{"formula": "SrCd2SnSi", "sg": "I4mm", "xc": "DFT-LDA", "cell volume per atom [Å³/atom]": 23.6}
{"formula": "CdMgS2", "sg": "R3m, No. 160", "case": "at p = 6 GPa", "xc": "DFT (PBEsol)", "cell volume per atom [Å³/atom]": 21.7}
{"formula": "BrCl3CsLi2Rb", "sg": "Cm, No. 8", "xc": "PET-OMat-S (machine-learned potential)", "cell volume per atom [Å³/atom]": 30.6}
{"formula": "CsIrSe2", "sg": "R-3m, No. 166", "xc": "DFT (PBEsol)", "cell volume per atom [Å³/atom]": 24.6}
{"formula": "BaBr2MgO2Pb", "sg": "Cm, No. 8", "xc": "SevenNet-l3i5 (machine-learned potential)", "cell volume per atom [Å³/atom]": 24.7}
{"formula": "AlF6Sb", "sg": "R-3, No. 148", "xc": "HSE06 hybrid DFT", "cell volume per atom [Å³/atom]": 15.0}
{"formula": "B4HfTi", "sg": "Pmmm, No. 47", "xc": "mBEEF", "cell volume per atom [Å³/atom]": 9.1}
{"formula": "titanium dioxide (TiO2)", "sg": "P3221, No. 154", "xc": "DFT-LDA", "cell volume per atom [Å³/atom]": 19.2, "measured": "TiO2 (P42/mnm): volume 10.41 Å³/atom (diffraction)"}
{"formula": "CGe3Si2Sn2", "sg": "Amm2, No. 38", "xc": "HSE12", "cell volume per atom [Å³/atom]": 21.3}
{"formula": "Al4AsP2Sb", "sg": "R3m, No. 160", "case": "at p = 8 GPa", "xc": "DFT-LDA", "cell volume per atom [Å³/atom]": 20.6}
{"formula": "tungsten dioxide (WO2)", "sg": "Fm-3m, No. 225", "case": "biaxial ε_∥ = +1%, (001) plane", "xc": "MS-B86bl", "cell volume per atom [Å³/atom]": 10.0, "measured": "unstrained WO2 (P21/c): volume 11.09 Å³/atom (diffraction)"}
{"formula": "Ba3GeO2S3", "sg": "Cmm2, No. 35", "xc": "PBEsol+D3", "cell volume per atom [Å³/atom]": 25.3}